Mo3W (space group Fm-3m) was studied in SOGGA, where its volume per atom equals 15.4 Å3/atom.

Within mBEEF, Cd3SnSe4 (space group No. 121) (+2% [100] uniaxial strain) is found to have a volume per atom of 31.6 Å3/atom.

Within rVV10, Zr3TiP2Se4 (space group No. 6) is found to have a volume per atom of 22.1 Å3/atom.

Within TM, Y2AgAuTe (space group No. 187) (at 3 GPa) is found to have a volume per atom of 24.9 Å3/atom.

Within PET-OMAD-S (machine-learned potential), MgZn4S5 (space group No. 160) is found to have a volume per atom of 19.8 Å3/atom.

Within PET-OMAD-S (machine-learned potential), TiNbAlC (space group No. 186) is found to have a volume per atom of 13.9 Å3/atom.

LaCoCd5 (space group No. 123) was studied in GGA-PBEsol, where its volume per atom equals 22.5 Å3/atom.

Within GFN1-xTB (tight binding), Al7P2As3Bi2 (space group No. 160) is found to have a volume per atom of 25.4 Å3/atom.

Within r²SCAN, GaAl4PAs4 (space group No. 44) (at 6 GPa) is found to have a volume per atom of 20.9 Å3/atom.

Within MACE-MPA-0+D3(BJ) (machine-learned potential), Lu3ScS3O4 (space group No. 38) is found to have a volume per atom of 15.2 Å3/atom.

Within r²SCAN, Y6InBiO2 (space group No. 225) is found to have a volume per atom of 21.9 Å3/atom.

Within GGA-PBEsol, Fe2Pt (space group No. 65) is found to have a volume per atom of 12.8 Å3/atom.

SrPbHf2O6 (space group No. 44) (+2% [001] uniaxial strain) was studied in MACE-MPA-0 (machine-learned potential), where its volume per atom equals 14.2 Å3/atom.

Within PET-OMat-S (machine-learned potential), MnWB4 (space group No. 71) is found to have a volume per atom of 8.4 Å3/atom.

Y2ScInN4 (space group No. 65) (at 5 GPa) was studied in GGA-PBEsol, where its volume per atom equals 12.8 Å3/atom.

Within PET-OMAD-S (machine-learned potential), anatase-type TaNO is found to have a volume per atom of 13.0 Å3/atom. In the lab, TaNO (P21/c) shows a volume of 10.76 Å³/atom (diffraction).